DFT results

GGA-PBEsol run on ordered Al0.5In0.5P0.5Sb0.5 (space group Pmm2, No. 25), P_Al⁰ defect, 32-atom cell finished: calculated widest band gap in the vicinity of the Fermi level = 0.287 eV, calculated energy gap between occupied and unoccupied states = 0.287 eV
GGA-PBE run on rhombohedral antimony, H_i⁰ defect, 32-atom cell, from the pure elements (remark: doubtful: it includes the strain energy of another functional's geometry) finished: E_form = 1.2 eV
LDA (VWN) run on δ′-niobium nitride (space group P6_3/mmc, No. 194), (11-20) surface, 8.9 Å film finished: DOS within ~0.2 eV of EF = 0.420 states/eV per atom
GGA-PBE run on FePd (iron palladium) (space group R-3m, No. 166) finished: total magnetic moment per atom = 1.6 μB/atom [measured: FePd (alloy, Fm-3m): saturation moment per atom 1.685 μB (magnetic induction)]
AM05 run on CoNiSi4 (space group R-3m, No. 166), (11-20) surface, 7.5 Å film finished: work function = 5.0 eV
optB86b-vdW run on rock-salt hafnium nitride (space group Fm-3m, No. 225) finished: DOS within ~0.4 eV of EF = 0.308 states/eV per atom
GGA-PBEsol run on BaSi2 (space group I41/amd) finished: formation energy from the elements = -0.4 eV per atom [measured: BaSi2 (Pnma): formation enthalpy -140 kJ/mol (powder, Knudsen effusion vapour pressures)]
GGA-PBEsol run on Ca2Si2As3Br3 (space group Cm, No. 8) (remark: without LO-TO splitting) finished: highest optical phonon frequency at Γ = 391 cm^-1
GGA-PBEsol run on HfC (hafnium carbide) (space group P6_3/mmc, No. 194), (0001) surface, 11.6 Å film (remark: doubtful: it includes the strain energy of another functional's geometry) finished: surface energy γ = 1.9 J m-2 [measured: HfC (phase not stated): mean surface energy 1.825 J/m² (1773 K, multiphase equilibrium)]
PW91 run on In2AlP3 (space group Imm2, No. 44) (remark: doubtful: it includes the strain energy of another functional's geometry) finished: formation energy from the elements = -0.4 eV per atom
vdW-DF-cx run on B3NP2 (space group Imm2), (100) surface, 4.5 Å film finished: work function = 5.7 eV
GGA-PBEsol run on Fe3Co4In (space group Pmmm, No. 47) finished: formation energy from the elements = 0.1 eV per atom
r2SCAN+rVV10 run on ordered W0.75Mo0.25S1.25Se0.75 (space group Cm, No. 8), Bi_Se defect (site 1 of 3), 1 in 6 (remark: doubtful: it includes the strain energy of another functional's geometry) finished: substitution energy E_sub = 2.5 eV
GGA-PBEsol run on InGa2As3 (space group Imm2, No. 44), (100) surface, 8.1 Å film finished: ionization energy = 4.9 eV
r²SCAN run on InGaAsBi (space group R3m), (11-20) surface, 11.0 Å film (remark: doubtful: it includes the strain energy of another functional's geometry) finished: surface energy γ = 0.5 J m-2
MACE-MPA-0+D3(BJ) (machine-learned potential) run on indium antimonide-I, Si_In defect, 1 in 16 finished: substitution energy E_sub = 0.9 eV
RPBE run on YLuCl6, S_Cl defect in a sheet, 1 in 24 finished: M_tot per cell = 1 μB, maximum atom-resolved spin moment = 0.902 μB
GGA-PBE run on In2GaAs3 (space group P3m1, No. 156), Si_Ga defect (site 1 of 2), 1 in 6 (remark: doubtful) finished: substitution energy E_sub = 1.1 eV
EAM (force field) run on Re (rhenium) (space group P6_3/mmc, No. 194), (0001) surface, 15.7 Å film finished: surface energy γ = 2.2 J m-2
GGA-PBE run on ordered Mg0.5Zn0.5F2 (space group P-42_1m, No. 113) finished: mean atomic volume = 12 Å³/atom
GGA-PBE run on wurtzite zinc oxide, (10-10) surface, 14.2 Å film finished: conduction band minimum below the vacuum level = 4.9 eV [measured: electron affinity 4.6 eV ((10-10) face)]
r²SCAN run on CdCl2 (cadmium chloride), Sb_Cd defect in a sheet, 14.3% Sb finished: ionization energy = 4.9 eV
RPBE run on monoclinic zirconia, (010) surface, 5.2 Å film (remark: doubtful: it includes the strain energy of another functional's geometry) finished: surface energy γ = 2.0 J m-2 [measured: ZrO2 (monoclinic, P21/c): mean surface energy 1.9 J/m² (surface enthalpy, derived from calorimetric data)]
r²SCAN run on ordered Hf0.5Zr0.5S1.5Te0.5 (space group Cm, No. 8), freestanding sheet, 1 layer finished: calculated Eg = 0.2 eV